Simulation summary

Q: What does DFT-PBEsol give for Ru2PtAl3 in Cmmm (remark: without LO-TO splitting)?
A: The highest-frequency Γ mode without LO–TO splitting is 353 cm⁻¹.

Q: What does DFT-PBEsol give for trigonal SrFe2O6 in #162 (remark: not the ground state)?
A: The formation energy from the elements is -1.6 eV atom⁻¹.

Q: What does DFT-PBEsol give for orthorhombic AlCoAg14 in #65?
A: The volume is 16 Å3/atom.

Q: What does DFT (r2SCAN) give for monoclinic Cs2CaZn2S4 in #12 ([010] axis strained uniaxially by +2%) (remark: doubtful)?
A: The average electron effective mass is 0.33 m0.

Q: What does DFT-PBEsol give for tetragonal Y2Co4Si3P in #99 (antiferromagnetic order between adjacent (100) planes)?
A: The net spin moment is 0.0 μ_B/atom.

Task: estimate the DFT-PBEsol result for tetragonal EuRhGe3 in #107.
Answer: net spin moment 1.3 μ_B/atom

Q: What does DFT-PBEsol give for orthorhombic TiRuCu in #63?
A: The volume is 13 Å3/atom.

Task: estimate the HSEsol result for rhombohedral Cs3MoO3Br3 in #146.
Answer: calculated smallest direct gap 3.916 eV

Q: What does DFT-PBEsol give for LiSbO3 in R-3c?
A: The elastic tensor component C33 is 254.6 GPa, the elastic tensor component C44 is 116.2 GPa, the νH is 0.232, the longitudinal sound speed in the polycrystalline material is 7.151 km s⁻¹, the isotropic aggregate VS is 4.223 km s⁻¹ and the ΘD (elastic) is 637.0 K.

Task: estimate the PET-MAD-S 1.6 (machine-learned potential) result for Sc3AlGaN5 in Imm2.
Answer: lowest zone-centre optic mode frequency (negative when imaginary) 56.05 cm⁻¹

Task: estimate the hybrid DFT (HSE06) result for trigonal ordered In0.125Ga0.375Al0.5N in #156 ([0001] axis strained uniaxially by +0.75%).
Answer: average lateral strain -0.212 %

Task: estimate the rigid-ion Morse (force field) result for tetragonal SrTiO3 ((110) in-plane biaxial strain of +1.5%, no out-of-plane cell relaxation) (remark: doubtful).
Answer: strain energy 6.117 meV/atom and mean biaxial stress (tension positive) 5.194 GPa

In experiments on AgGaSe2 (I-42d), the volume is 24.26 Å³/atom (diffraction).
Q: What does MACE-MPA-0 (machine-learned potential) give for orthorhombic AgGaSe2 in #43?
A: The volume is 26 Å3/atom.

Task: estimate the hybrid DFT (HSE06) result for orthorhombic Nb3Mo13 in #38 (remark: doubtful).
Answer: average DOS within approximately ±0.4 eV of the Fermi level 0.370 states/eV per atom

Q: What does rMS-RPBEl give for tetragonal RuCuZn2 in #123?
A: The calculated E_gap is 0.0 eV.

Task: estimate the DFT-PBEsol result for monoclinic Sr2Mg2ZnIn3Si4 in #8.
Answer: B0 48 GPa

Experimentally, unstrained KSrCO3F (P-6m2) has an optical gap of 6.36 eV (single crystal, UV transmission cut-off wavelength).
Task: estimate the WC result for hexagonal KSrCO3F in #187 (-2% biaxial strain parallel to (0001)).
Answer: calculated E_gap 4.4 eV

Task: estimate the PET-MAD-S 1.6 (machine-learned potential) result for tetragonal IrPd2 in #139 (at 12 GPa).
Answer: volume 14 Å3/atom

Experiment gives unstrained Si (phase not stated) an electron mass of 0.19 m_e (light electrons (smaller of two masses)).
Task: estimate the GFN1-xTB (tight binding) result for open-framework Si (Si24) in Cmcm (-0.8% uniaxial strain along [001]).
Answer: average electron effective mass 0.37 m0

Q: What does PET-OMat-S (machine-learned potential) give for RbTlZn2Sb2 in P-3m1?
A: The B0 is 23 GPa.

Task: estimate the GAM result for C2F3N in P21/c (at 1.5 GPa) (remark: doubtful).
Answer: average electron effective mass 3.11 m0

Task: estimate the hybrid DFT (HSE06) result for Cd4Hg2SeSTe4 in C222 (+1% biaxial strain in the (001) plane, other dimensions held).
Answer: calculated smallest direct gap 0.696 eV, strain energy 1.554 meV/atom and mean biaxial stress (tension positive) 0.909 GPa

Task: estimate the r²SCAN+rVV10 result for HfSn4Se10 in P-3m1 (+1% biaxial strain in the (0001) plane, other dimensions held).
Answer: harmonic mean of the directional hole effective masses 0.825 m0

Task: estimate the PET-OMAD-S (machine-learned potential) result for tetragonal PtS in #131 (+1.5% biaxial strain parallel to (001)).
Answer: lowest zone-centre optic mode frequency (negative when imaginary) 103.6 cm⁻¹

Q: What does DFT (r2SCAN) give for tetragonal Ti2MnIr2CoAl2 in #115 (remark: doubtful)?
A: The net spin moment is 0.0 μ_B/atom.

Q: What does DFT (r2SCAN) give for monoclinic ordered ZnSiAs1.5P0.5 in #5?
A: The calculated smallest direct gap is 1.427 eV.

Task: estimate the DFT (LDA) result for trigonal In2Ge2O5 in #164 (remark: doubtful: the gap is so narrow that the bands may be inverted).
Answer: harmonic mean of the directional hole effective masses 1.129 m0

Task: estimate the DFT (LDA) result for Mn2GeSn in P4/mmm (on the lattice of Mn2GeAl).
Answer: μ_orb of the most magnetic element 0.016 Bohr magnetons

Task: estimate the PET-OMAD-S (machine-learned potential) result for Au2SnSb in Fd-3m.
Answer: B0 90 GPa

In the lab, unstrained BiOF (zavaritskite, P4/nmm) shows a refractive index of 2.213 (at 589 nm).
Q: What does HSE06+BSE give for rhombohedral BiOF in #166 ([1-100], [0001] shear strain component = +1.5%)?
A: The binding energy Eb of the lowest-energy direct exciton is 0.421 eV and the n at 589 nm including e–h interaction is 2.341.

Task: estimate the hybrid DFT (HSE06) result for orthorhombic MnSe in #63 (fixed TiSe cell).
Answer: net spin moment 2.5 μ_B/atom

Task: estimate the DFT-PBEsol result for WCu4 in I4/m.
Answer: average DOS within approximately ±0.2 eV of the Fermi level 0.719 states/eV per atom, polycrystalline shear modulus in the Voigt-Reuss-Hill approximation 38.29 GPa, VRH-averaged elastic modulus E 108.0 GPa, elastic tensor component C11 263.0 GPa, elastic tensor component C12 170.4 GPa and elastic tensor component C13 167.3 GPa